Calculated properties

Q: What does DFT (PBEsol) give for C15 HfZn2 [Fd-3m]?
A: The electron-phonon coupling parameter is 0.773 and the electronic MFP λ_e (T = 300 K) is 1.850 nm.

Task: estimate the DFT (PBEsol) result for hcp Hf [P63/mmc, No. 194] (under 2 GPa).
Answer: average volume per atom 21.3 Å^3/atom
Experiment gives Hf (P63/mmc) at ambient pressure a volume of 22.38 Å³/atom (diffraction).

Task: estimate the GLLB-SC result for cubic ordered In0.25Al0.75P [P-43m, No. 215] (at the lattice parameters of InAl3As4).
Answer: calculated bandgap 2.86 eV

Q: What does DFT (PBEsol) give for VTaSi2 [P-6m2]?
A: The frequency of the lowest Γ-point optical mode (negative values denote imaginary frequencies) is 83.32 cm⁻¹.

Task: estimate the DFT (PBEsol) result for SrMg2As2 [P-3m1].
Answer: average volume per atom 24.6 Å^3/atom

Q: What does DFT (PBEsol) give for cubic InLi [Pm-3m, No. 221] (remark: doubtful)?
A: The resistivity ρ at 300 K is 11.1 uOhm cm.

Q: What does PET-OMAD-S (machine-learned potential) give for Rb2HgO2 [I4/mmm]?
A: The average volume per atom is 23.9 Å^3/atom.
In experiments on it, the volume is 24.39 Å³/atom (diffraction).

Task: estimate the PET-OMAD-S (machine-learned potential) result for B2 AlNi (under 7.5 GPa) (remark: without LO-TO splitting).
Answer: highest Γ-point phonon frequency 325 cm⁻¹

Task: estimate the DFT (PBEsol) result for sulvanite Cu3NbS4.
Answer: Poisson's ratio (Voigt–Reuss–Hill average) 0.246, speed of sound (longitudinal, polycrystalline) 4.409 km/s, polycrystalline shear wave velocity 2.557 km/s and θ_D from elastic constants 311.5 K

Task: estimate the PET-OMAD-S (machine-learned potential) result for monoclinic Na [C2/m, No. 12].
Answer: average volume per atom 36.4 Å^3/atom
In the lab, Na (Im-3m) shows a volume of 37.71 Å³/atom (5 K, diffraction).

Task: estimate the DFT (PBEsol) result for hexagonal ordered Nb0.5Ta0.5Co3 [P-6m2, No. 187].
Answer: electronic DOS in a window of about ±0.2 eV centered on the Fermi energy 0.919 states/eV per atom

Task: estimate the DFT (PBEsol) result for Al [Fm-3m].
Answer: highest zone-center phonon frequency of the computed cell 328.6 cm⁻¹